Formula; Space group; Theory; Result; measured
MnOF; Pna2₁; r2SCAN+U; "theoretical density 4.70 g/cm³; formation energy with respect to competing phases 63 meV per atom; electronic density of states at the Fermi level N(EF) 0.01 per eV per atom"; -
VTiCs₂Cl₆; P3̄m1; r2SCAN+U; "theoretical density 3.32 g/cm³; formation energy with respect to competing phases 21 meV per atom"; -
RbLu(SeO4)2; P-3m1; r²SCAN; "theoretical density 4.15 g/cm³; cohesive energy Ec 4.40 eV/atom"; -
C₂SCl₄; C2; r2SCAN+rVV10; "theoretical density 2.18 g/cm³; formation energy with respect to competing phases 195 meV per atom; cohesive energy Ec 3.45 eV/atom"; -
ZnAu₂Zr; Fm3̄m; GGA-PBE; "theoretical density 12.57 g/cm³; formation energy with respect to competing phases -15 meV per atom; cohesive energy Ec 3.84 eV/atom; electronic density of states at the Fermi level N(EF) 0.41 per eV per atom"; -
IrNiBa₂O₆; P6₃mc; r2SCAN+U; "theoretical density 7.55 g/cm³; formation energy with respect to competing phases 7 meV per atom"; -
RbTl4Cl5; P4/m; r2SCAN+rVV10; "theoretical density 6.47 g/cm³; formation energy with respect to competing phases 1 meV per atom; cohesive energy Ec 3.11 eV/atom"; -
CsCl-type strontia; -; r2SCAN+rVV10; "theoretical density 5.84 g/cm³; formation energy with respect to competing phases 358 meV per atom; cohesive energy Ec 5.08 eV/atom"; "SrO (Fm-3m): cohesive energy 5.18 eV per atom (with the zero-point motion left in, extrapolated to 0 K, from enthalpies of formation and atomisation); SrO (rock-salt, Fm-3m): density 5.1 g/cm³"
Bi2Th3O7Se2; P-3m1; r2SCAN+rVV10; "theoretical density 9.18 g/cm³; formation energy with respect to competing phases 25 meV per atom; cohesive energy Ec 6.52 eV/atom"; -
SnInAgS₄; I4̄; r2SCAN+rVV10; "theoretical density 4.40 g/cm³; formation energy with respect to competing phases 72 meV per atom; cohesive energy Ec 3.58 eV/atom"; SnInAgS4 (cubic, Fd-3m): density 4.91 g/cm³
Th2MnSi3; P6/mmm; r²SCAN; "theoretical density 8.12 g/cm³; formation energy with respect to competing phases -35 meV per atom; cohesive energy Ec 5.54 eV/atom; electronic density of states at the Fermi level N(EF) 0.43 per eV per atom"; -
Al₂Sr₂SiO₇; P2₁; r²SCAN; "theoretical density 3.79 g/cm³; formation energy with respect to competing phases -22 meV per atom; cohesive energy Ec 6.27 eV/atom"; -